| compound | space group | case | theory | result | measured |
|---|---|---|---|---|---|
| Au1 Ga1 La1 | P6_3/mmc, hexagonal | - | PET-OMat-S (machine-learned potential) | Voigt–Reuss–Hill shear modulus 24.35 GPa; isotropic Young's modulus in the Voigt–Reuss–Hill (VRH) scheme 65.07 GPa; νH 0.336; speed of sound (longitudinal, polycrystalline) 3.242 km s⁻¹; transverse acoustic velocity vT in polycrystalline form 1.612 km s⁻¹; θD from the mean sound velocity 186.8 K | - |
| Al1 Sb1 | F-43m, cubic | - | DFT (PBEsol) | Voigt–Reuss–Hill shear modulus 28.78 GPa; isotropic Young's modulus in the Voigt–Reuss–Hill (VRH) scheme 73.30 GPa; C11 80.53 GPa; C12 40.60 GPa; C44 36.78 GPa; νH 0.273 | shear modulus 33 GPa (polycrystal, 298 K), Young's modulus 79.4 GPa (zincblende, isotropic polycrystal average), C11 89.4 GPa (cubic ZnS structure), C12 44.3 GPa (300 K), C44 41.55 GPa (sphalerite, 300 K, ultrasonic wave propagation), Poisson's ratio 0.26 (polycrystal, 298 K) |
| griceite (LiF) | - | at 10 GPa | PET-OMAD-S (machine-learned potential) | Voigt–Reuss–Hill shear modulus 75.04 GPa; isotropic Young's modulus in the Voigt–Reuss–Hill (VRH) scheme 184.2 GPa; C11 213.0 GPa; C12 62.53 GPa; C44 74.90 GPa; νH 0.228 | LiF (Fm-3m) at ambient pressure: shear modulus 49 GPa, Young's modulus 91 GPa, Poisson's ratio 0.225; LiF (NaCl structure, Fm-3m) at ambient pressure: C12 47.6 GPa (single crystal, 298 K, adiabatic, ultrasonic); LiF (NaCl type, Fm-3m) at ambient pressure: C44 62.8 GPa (single crystal); LiF (cubic, Fm-3m) at ambient pressure: C11 112 GPa (single crystal, 298 K) |
| SrGaGeH | P3m1 | +1.5% biaxial strain in the (0001) plane | DFT (PBEsol) | Voigt–Reuss–Hill shear modulus 40.11 GPa; isotropic Young's modulus in the Voigt–Reuss–Hill (VRH) scheme 93.34 GPa; C11 124.4 GPa; C12 22.79 GPa; C13 20.90 GPa; C33 61.13 GPa | - |
| Mo1 Ta3 | Fm-3m, cubic | - | PET-OMAD-S (machine-learned potential) | Voigt–Reuss–Hill shear modulus 34.65 GPa; isotropic Young's modulus in the Voigt–Reuss–Hill (VRH) scheme 98.10 GPa; highest Γ-point phonon frequency of the simulation cell 203.9 1/cm; enthalpy of mixing ΔH_mix with respect to pure Im-3m molybdenum and Im-3m tantalum -63.88 meV/atom; νH 0.416; speed of sound (longitudinal, polycrystalline) 3.914 km s⁻¹ | - |
| CsCl-type CsBr | Pm-3m | - | PET-OMAD-S (machine-learned potential) | Voigt–Reuss–Hill shear modulus 9.07 GPa; isotropic Young's modulus in the Voigt–Reuss–Hill (VRH) scheme 22.76 GPa; C11 30.14 GPa; C12 8.05 GPa; C44 7.95 GPa; νH 0.254 | shear modulus 8.85 GPa (CsCl structure, polycrystal, 298 K, Voigt-Reuss-Hill average of single-crystal constants, from single-crystal elastic constants), Young's modulus 22.39 GPa (CsCl structure, polycrystal, 298 K, Voigt-Reuss-Hill average of single-crystal constants, from single-crystal elastic constants), C11 30.7 GPa, C12 8.07 GPa (CsCl type, single crystal, 298 K, adiabatic), C44 9.99 GPa (single crystal, 4.2 K), Poisson's ratio 0.266 (CsCl structure, polycrystal, 298 K, Voigt-Reuss-Hill average of single-crystal constants, from single-crystal elastic constants) |
| GaAlSb2 | R-3m | - | PET-OMAD-S (machine-learned potential) | Voigt–Reuss–Hill shear modulus 18.97 GPa; isotropic Young's modulus in the Voigt–Reuss–Hill (VRH) scheme 51.50 GPa; C11 85.35 GPa; C12 38.84 GPa; C13 55.17 GPa; C33 71.14 GPa | - |
| In3GaSb4 | P-43m | - | PET-OMAD-S (machine-learned potential) | Voigt–Reuss–Hill shear modulus 21.17 GPa; isotropic Young's modulus in the Voigt–Reuss–Hill (VRH) scheme 54.45 GPa; highest Γ-point phonon frequency of the simulation cell 190.8 1/cm; E_mix (ref. GaSb and InSb, both F-43m) 9.702 meV/atom; νH 0.286; hardness (Vickers, empirical estimate) 3.197 GPa | - |
| ordered In0.5Ga0.5N | R-3m, rhombohedral | -3% biaxial strain in the (0001) plane | DFT (PBEsol) | Voigt–Reuss–Hill shear modulus 132.5 GPa; isotropic Young's modulus in the Voigt–Reuss–Hill (VRH) scheme 336.9 GPa; C11 442.2 GPa; C12 180.4 GPa; C13 121.5 GPa | - |
| cubic antiperovskite Ca3NBi | - | - | PET-OMAD-S (machine-learned potential) | Voigt–Reuss–Hill shear modulus 51.31 GPa; isotropic Young's modulus in the Voigt–Reuss–Hill (VRH) scheme 119.2 GPa; C11 124.0 GPa; C12 26.06 GPa; C44 52.92 GPa; νH 0.162 | - |
| SrCl2 | Pnnm | - | PET-OMAD-S (machine-learned potential) | Voigt–Reuss–Hill shear modulus 9.42 GPa; isotropic Young's modulus in the Voigt–Reuss–Hill (VRH) scheme 25.53 GPa; νH 0.355; speed of sound (longitudinal, polycrystalline) 3.939 km s⁻¹; transverse acoustic velocity vT in polycrystalline form 1.868 km s⁻¹; θD from the mean sound velocity 196.1 K | SrCl2 (fluorite, Fm-3m): shear modulus 14.34 GPa (single crystal, 300 K, isotropic Hill average from single-crystal elastic constants, ultrasonic pulse), Poisson's ratio 0.327 (298 K, Hill average of single-crystal constants, Brillouin scattering elastic constants), longitudinal speed of sound 4.152 km/s (single crystal, 300 K, isotropic Hill average from single-crystal elastic constants, ultrasonic pulse), transverse speed of sound 2.168 km/s (300 K, isotropic Hill average from single-crystal constants, pulse ultrasonic elastic constants), Debye temperature 238.4 K (300 K, from elastic constants, Hill average from single-crystal constants) |
| Cu2 Mo1 Ru1 | P4/mmm, tetragonal | - | PET-MAD-S 1.6 (machine-learned potential) | Voigt–Reuss–Hill shear modulus 39.70 GPa; isotropic Young's modulus in the Voigt–Reuss–Hill (VRH) scheme 111.3 GPa; C11 274.9 GPa; C12 205.8 GPa; C13 147.3 GPa; C33 199.7 GPa | - |
| Ge3C | P-4m2 | - | PET-OMAD-S (machine-learned potential) | Voigt–Reuss–Hill shear modulus 57.44 GPa; isotropic Young's modulus in the Voigt–Reuss–Hill (VRH) scheme 145.3 GPa; C11 168.7 GPa; C12 61.84 GPa; C13 74.49 GPa; C33 170.8 GPa | - |
| niningerite (MgS) | - | +3% uniaxial strain along [110] | DFT (PBEsol) | Voigt–Reuss–Hill shear modulus 52.23 GPa; isotropic Young's modulus in the Voigt–Reuss–Hill (VRH) scheme 126.5 GPa; strain energy 6.027 meV/atom; applied uniaxial stress (σ > 0 for tension) 3.684 GPa; νH 0.211 | - |
| wurtzite CdS | P6_3mc, hexagonal | - | PET-OMAD-S (machine-learned potential) | Voigt–Reuss–Hill shear modulus 16.61 GPa; isotropic Young's modulus in the Voigt–Reuss–Hill (VRH) scheme 45.62 GPa; C11 83.31 GPa; C12 52.24 GPa; C13 44.03 GPa; C33 94.25 GPa | shear modulus 15 GPa, Young's modulus 42 GPa (hexagonal, polycrystal, 293 K), C11 81.6 GPa (hexagonal, single crystal), C12 58.1 GPa (hexagonal, single crystal, constant electric field), C13 47.9 GPa, C33 93.8 GPa (hexagonal, single crystal, constant electric field) |
| Os | P63/mmc | - | MACE-MPA-0 (machine-learned potential) | Voigt–Reuss–Hill shear modulus 295.7 GPa; isotropic Young's modulus in the Voigt–Reuss–Hill (VRH) scheme 722.3 GPa; C11 851.2 GPa; C12 223.8 GPa; C13 209.6 GPa; C33 897.8 GPa | shear modulus 275.2 GPa (single crystal, Hill average of measured single-crystal constants), Young's modulus 675.2 GPa (single crystal, Hill average of measured single-crystal constants), C11 749.5 GPa (single crystal, 300 K), C12 229.9 GPa (single crystal, 300 K), C13 217.8 GPa (single crystal, 300 K), C33 819.9 GPa (single crystal, 300 K) |
| Ba1 F6 Ti1 | R-3m, rhombohedral | - | PET-OMAD-S (machine-learned potential) | Voigt–Reuss–Hill shear modulus 23.95 GPa; isotropic Young's modulus in the Voigt–Reuss–Hill (VRH) scheme 62.54 GPa; C11 92.36 GPa; C12 40.36 GPa; C13 26.68 GPa; C33 110.2 GPa | - |
| Sn2GeSi | P-4m2 | - | GFN1-xTB (tight binding) | Voigt–Reuss–Hill shear modulus 15.83 GPa; isotropic Young's modulus in the Voigt–Reuss–Hill (VRH) scheme 43.96 GPa; C11 82.78 GPa; C12 60.32 GPa; C13 55.31 GPa; C33 84.05 GPa | - |
| akimotoite (MgSiO3) | - | - | DFT (PBEsol) | Voigt–Reuss–Hill shear modulus 125.8 GPa; isotropic Young's modulus in the Voigt–Reuss–Hill (VRH) scheme 312.5 GPa; C11 438.4 GPa; C12 147.2 GPa; C13 80.21 GPa | shear modulus 132 GPa (akimotoite), C11 472 GPa (ilmenite structure, 298 K), C12 168 GPa (ilmenite, single crystal), C13 70 GPa (ilmenite structure, 298 K); MgSiO3 (phase not stated): Young's modulus 90 GPa (ceramic) |
| C3 Mo1 Nb1 Ta1 | I4mm, tetragonal | - | MACE-MPA-0 (machine-learned potential) | Voigt–Reuss–Hill shear modulus 184.6 GPa; isotropic Young's modulus in the Voigt–Reuss–Hill (VRH) scheme 470.8 GPa; C11 609.9 GPa; C12 303.6 GPa; C13 175.2 GPa; C33 618.0 GPa | - |
| AlB2-type LuB2 | P6/mmm | - | PET-OMAD-S (machine-learned potential) | Voigt–Reuss–Hill shear modulus 135.2 GPa; isotropic Young's modulus in the Voigt–Reuss–Hill (VRH) scheme 323.6 GPa; C11 406.8 GPa; C12 51.59 GPa; C13 122.9 GPa; C33 224.4 GPa | - |
| rocksalt AgCl | - | at 4 GPa | PET-OMAD-S (machine-learned potential) | Voigt–Reuss–Hill shear modulus 7.67 GPa; isotropic Young's modulus in the Voigt–Reuss–Hill (VRH) scheme 22.26 GPa; C11 113.6 GPa; C12 55.96 GPa; C44 1.74 GPa; νH 0.451 | AgCl (Fm-3m) at ambient pressure: shear modulus 7.1 GPa, Young's modulus 20 GPa, C12 36.46 GPa (single crystal, 300 K), C44 6.25 GPa (single crystal, 293 K, ultrasonic); AgCl (NaCl structure, Fm-3m) at ambient pressure: C11 60 GPa; AgCl (cerargyrite, Fm-3m) at ambient pressure: Poisson's ratio 0.41 |
| anti-CdCl2-type Cs2O | R-3m | at 3 GPa | PET-OMAD-S (machine-learned potential) | Voigt–Reuss–Hill shear modulus 17.42 GPa; isotropic Young's modulus in the Voigt–Reuss–Hill (VRH) scheme 43.04 GPa; C11 42.56 GPa; C12 14.73 GPa; C13 18.85 GPa; C33 58.13 GPa | - |
| rocksalt TaC | - | at 6 GPa | PET-OMAD-S (machine-learned potential) | Voigt–Reuss–Hill shear modulus 162.4 GPa; isotropic Young's modulus in the Voigt–Reuss–Hill (VRH) scheme 418.9 GPa; C11 717.9 GPa; C12 137.8 GPa; C44 107.9 GPa; νH 0.289 | TaC (B1, Fm-3m) at ambient pressure: C11 550 GPa (single crystal, neutron data), C12 150 GPa (single crystal, neutron data), C44 190 GPa (single crystal, neutron data); TaC (Fm-3m) at ambient pressure: shear modulus 216 GPa (room-temperature experiment of Brown et al. 1966), Young's modulus 560 GPa, Poisson's ratio 0.24 (experiment of Brown et al. 1966) |